DFT results

Calculations on the (112̄0) surface plane of Mg₂Cd₂S₃Te (P3m1) (10.5 Å thick film) with vdW-DF2 yield an electron affinity of 4.26 eV.
With HSE06, we obtain for the (110) surface of Pb7S2Se2Te3 (P-1) (8.5 Å film) an electron affinity of 3.62 eV.
Calculations on a 2D slab of BiSb₂GaSe₆ with HISS (remark: doubtful) yield an electron affinity of 4.69 eV.
With LDA, we obtain for the (100) surface plane of Cs₃Ag₂Cl₃Br₂ (I4/mmm) (5.1 Å thick film) an electron affinity of 2.70 eV.
Calculations on the (010) surface plane of MgBeSe₂ (Cm) (7.7 Å thick film) with r2SCAN yield an electron affinity of 2.78 eV.
With HSEsol, we obtain for a 2D slab of SnPS₃ (R3̄) (2 ML) an electron affinity of 4.00 eV.
Calculations on a sheet of ZrSn4S10 (C2/m) (2 layers) with HISS yield an electron affinity of 5.53 eV.
With HSE06, we obtain for the (100) surface plane of BiInSe₃ (Pnma) (9.8 Å thick film) an electron affinity of 5.07 eV.
With HSE06, we obtain for the (11-20) surface of Rb2LiRhH6 (P-3m1) (8.9 Å film) an electron affinity of 1.82 eV.
With TASK, we obtain for a (010)-oriented slab of Cd₄ZnS₅ (film thickness ~10 Å, {110}-oriented with respect to the parent cubic axes, Se in place of the outermost S) an electron affinity of 3.17 eV.
Calculations on a 2D slab of cobalt trichloride (CoCl₃) (R3̄) (1-layer) with MVS yield an electron affinity of 5.67 eV.
Calculations on the (001) surface of GaAl4N5 (Immm) (7.2 Å film) with LDA yield an electron affinity of 4.09 eV.
Calculations on the (100) surface of Cd2SeTe (P4/nmm) (4.2 Å film) with PBEsol yield an electron affinity of 4.14 eV.
Experiment gives MoTe2 (P63/mmc) an electron affinity of 4.14 eV (film, 5.6 nm, UPS valence edge combined with the Tauc gap). Calculations on a 2D slab of molybdenum ditelluride (MoTe₂) (P6₃mc) (2 ML) with r2SCAN+rVV10 yield an electron affinity of 3.94 eV.
Calculations on the (010) surface plane of α-HGaO₂ (5.9 Å thick film) with HSE12 yield an electron affinity of 3.54 eV.
With PBEsol, we obtain for a (101̄0)-oriented slab of Cs₂CaCdI₆ (thickness ~7 Å, Cl replacing the outermost I atoms) an electron affinity of 2.54 eV.
Calculations on the (001) surface plane of cadmium diarsenide (CdAs₂) (P2₁/c) (12.3 Å thick film) with PBEsol yield an electron affinity of 4.72 eV.
With r2SCAN+D3(BJ), we obtain for a sheet of Sn3ZnO4 (Amm2) (1 layer) (remark: doubtful) an electron affinity of 2.19 eV.
With LDA, we obtain for the (010) surface plane of Zn₃SeTe₂ (Cc) (12.6 Å thick film) an electron affinity of 3.92 eV.
Calculations on the (0001) surface plane of neptunium trichloride (NpCl₃) (P6₃/m) (4.2 Å thick film) with PBEsol yield an electron affinity of 4.53 eV.
With r2SCAN, we obtain for the (010) surface of Sn6S2SeTe3 (C2/m) (12.9 Å film) an electron affinity of 3.76 eV.
With HSE06, we obtain for the (001) surface of CaMgGe (P4/nmm) (14.6 Å film) an electron affinity of 1.71 eV.
Calculations on the (010) surface plane of Cs₂SiH₂F₄ (C2/m) (11.8 Å thick film) with N12-SX yield an electron affinity of 1.46 eV.
Calculations on the (010) surface plane of CsGaCl₃ (P1̄) (6.6 Å thick film) with PBEsol+D3(BJ) yield an electron affinity of 1.97 eV.
Calculations on the (112̄0) surface plane of magnesium nitride (Mg₃N₂) (R3̄c) (8.1 Å thick film) with sX-LDA yield an electron affinity of 2.47 eV.
With BLYP, we obtain for the (110) surface plane of K₃CrH₆ (Fm3̄m) (11.9 Å thick film) an electron affinity of 1.08 eV.
Calculations on a 2D slab of HgGaTeI (P3m1) (3 ML) with HSEsol (remark: doubtful) yield an electron affinity of 3.75 eV.
Calculations on the (112̄0) surface plane of dipotassium ditelluride (KTe) (P6₃/mmc) (11.1 Å thick film) with r2SCAN yield an electron affinity of 2.62 eV.
With HSE06, we obtain for the (100) surface plane of AlHfNbO₆ (P4₂nm) (7.0 Å thick film) an electron affinity of 4.45 eV.
With r2SCAN, we obtain for the (100) surface of Li2PtF6 (P42/mnm) (9.3 Å film) an electron affinity of 7.93 eV.
With LDA, we obtain for the (100) surface of Cu2SiS3 (Imm2) (10.9 Å film) an electron affinity of 4.66 eV.
With r2SCAN, we obtain for the (001) surface plane of lead polonide (PbPo) (Fm3̄m) (6.6 Å thick film) an electron affinity of 3.35 eV.